Calculated properties

InPt2ScSr (I-4m2), neutral point defect C_{i}, 25-atom cell; r2SCAN meta-GGA; max. displacement of host atoms: 0.220 Å
Mo5Ti2 (R-3m), (0001) face, 6.4 Å film; EAM (force field); surface energy per unit area: 2.46 J/m²
RuSc6Te2 (P31m), point defect P_{Te}, 1 in 6; r2SCAN+SOC; electronic DOS in a window of about ±0.4 eV centered on the Fermi energy: 0.840 states/eV per atom
SrPtIn (Pnma); HSE06 hybrid DFT; electronic DOS in a window of about ±0.4 eV centered on the Fermi energy: 0.416 states/eV per atom
Al4BN4P (Cm); r2SCAN meta-GGA (remark: doubtful: the cell and its end members may not have kept one structure); B5N4P–Al5N4P mixing energy (Imm2 endmembers as reference): 189.4 meV atom⁻¹
Mg15Sb (P-6m2), point defect Cu_{Mg} (site 2 of 5), 1 in 45; optB88-vdW; electronic DOS in a window of about ±0.4 eV centered on the Fermi energy: 0.351 states/eV per atom
Al3Ni2Pt (Pmmm); MS-B86bl; electronic DOS in a window of about ±0.4 eV centered on the Fermi energy: 0.410 states/eV per atom
dihafnium sulfide (P6_3/mmc); HSE06 hybrid DFT; electronic DOS in a window of about ±0.4 eV centered on the Fermi energy: 0.328 states/eV per atom
Ni2MnRhSe8 (C2/m); SOGGA11 (remark: not the ground state; doubtful: it includes the strain energy of another functional's geometry); RhNi3Se8–RhMn3Se8 mixing energy (P-3m1 endmembers as reference): 17.01 meV atom⁻¹
CrMo2VN4 (P3m1); PBEsol+DMFT; largest paramagnetic-state d-shell local moment at long times: 0.610 μ_B; max. instantaneous d moment: 1.979 μ_B
Cd2Zn3S4Se (P1); SevenNet-0+D3(BJ) (machine-learned potential); polycrystalline shear modulus in the Voigt-Reuss-Hill approximation: 20.66 GPa; Young's modulus (Voigt–Reuss–Hill average): 56.13 GPa; frequency of the highest optical mode at Γ in the computed cell: 287.9 cm⁻¹; Cd5S4Se–Zn5S4Se mixing energy (I-4 endmembers as reference): 7.347 meV atom⁻¹; Poisson's ratio νH in the Hill approximation: 0.358; longitudinal wave velocity of the polycrystalline aggregate: 4.463 km s⁻¹
iron trialuminide (P4_2/mnm); HSE06 hybrid DFT; optical transition energy (median): 3.618 eV
TiTaCo2Al4 (Pmm2), Mo substituting for Ta, 1 in 4; HISS+SOC; electronic DOS in a window of about ±0.4 eV centered on the Fermi energy: 0.208 states/eV per atom
Ga4InNAs4 (R3m), (11-20) face, 5.9 Å film; HISS; E_vac − E_CBM: 4.33 eV
PdYMg, slab model of the (001) surface, about 13 Å thick (on the ordered crystal's own axes), with Yb for the outermost Y; GGA-PBEsol; average nearest-neighbour interatomic distance: 2.746 Å; thickness between the outermost atoms: 11.36 Å; distance from a substituent to the closest unsubstituted atom of the slab: 2.832 Å
Cd5ZnSe3Te2S (Pm); Stillinger-Weber (force field); polycrystalline shear modulus in the Voigt-Reuss-Hill approximation: 28.01 GPa; Young's modulus (Voigt–Reuss–Hill average): 71.45 GPa; frequency of the highest optical mode at Γ in the computed cell: 358.4 cm⁻¹; ZnCd5Se3Te3–ZnCd5Se3S3 mixing energy (Pm endmembers as reference): 1.412 meV atom⁻¹; Poisson's ratio νH in the Hill approximation: 0.276; longitudinal wave velocity of the polycrystalline aggregate: 4.004 km s⁻¹
Ag8Rh (I4/mmm), (0 0 1) face, 8.1 Å film; HSE06 hybrid DFT (remark: doubtful: it includes the strain energy of another functional's geometry); surface energy per unit area: 0.95 J/m²
W2S3Se (Cm), isolated sheet, 1 layer; rev-vdW-DF2; electron band mass: 0.39 m₀
zircon-type holmium chromate, (1 0 0) face, 10.7 Å film; GGA-PBEsol (remark: doubtful); magnetic moment per atom: 0.50 μB/atom
GaCd2AgS4 (I-42m), point defect Al_{Cd}, 1 in 8; r2SCAN+SOC; theoretical max. energy gap near EF: 1.483 eV; theoretical energy separation between the highest filled and lowest empty states: 0.000 eV; vs experiment: undoped GaCd2AgS4 (Pmn21): band gap = 2.28 eV (single crystal, 297 K, optical absorption edge)
HfZr3C2 (P-3m1); DFT-LDA; electronic DOS in a window of about ±0.4 eV centered on the Fermi energy: 0.826 states/eV per atom
TbRh2B2C (I4/mmm), (100) surface, 3.8 Å film; GGA-PBEsol; average nearest-neighbour interatomic distance: 1.832 Å; slab thickness d between the centres of the outermost atoms: 1.914 Å; shortest interatomic distance d_min: 1.480 Å
InSb3S6 (Cmc2_1), neutral point defect V_{In}, 40-atom cell; rVV10; average outward breathing displacement of the defect's nearest neighbours: -0.138 Å; max. displacement of host atoms: 0.887 Å
β-tungsten monoboride (Cmcm), point defect Al_{B}, 1 in 14; DFT-LDA; electronic DOS in a window of about ±0.4 eV centered on the Fermi energy: 0.386 states/eV per atom
YAu5 (F-43m), Ni substituting for Au (6-fold site), 5% Ni; r2SCAN meta-GGA; lattice parameter a: 7.714 Å; ⟨dNN⟩ (dopant site, 6-fold coordination): 2.593 Å; per-atom volume change ΔV/V0: -1.714 %
SrLaGe4 (I-4m2), (100) surface, 11.2 Å film; GGA-PBEsol; surface energy per unit area: 0.87 J/m²
Cu2NaKTe2 (P-3m1), (11-20) face, 6.6 Å film; HISS; E_vac − E_CBM: 2.38 eV
MoNbTi2C4 (R-3m), (11-20) face, 4.6 Å film; GGA-PBEsol; E_vac − EF: 4.09 eV
LN-type zinc metatitanate, point defect Pd_{Ti}, 1 in 8; r2SCAN meta-GGA; substitution energy: 8.88 eV
Cu3AgSr2P4 (P-4m2), neutral point defect Ag_{P} (site 1 of 3), 30-atom cell; DFT-LDA; electronic DOS in a window of about ±0.4 eV centered on the Fermi energy: 0.307 states/eV per atom
GaHfSc2 (P4/mmm), (1 1 0) face, 4.5 Å film; r2SCAN+SOC; electronic DOS in a window of about ±0.2 eV centered on the Fermi energy: 0.916 states/eV per atom
FeSbSe (P2_1/c); HSE06 hybrid DFT; average bond length from Se to its 3 closest atoms: 2.332 Å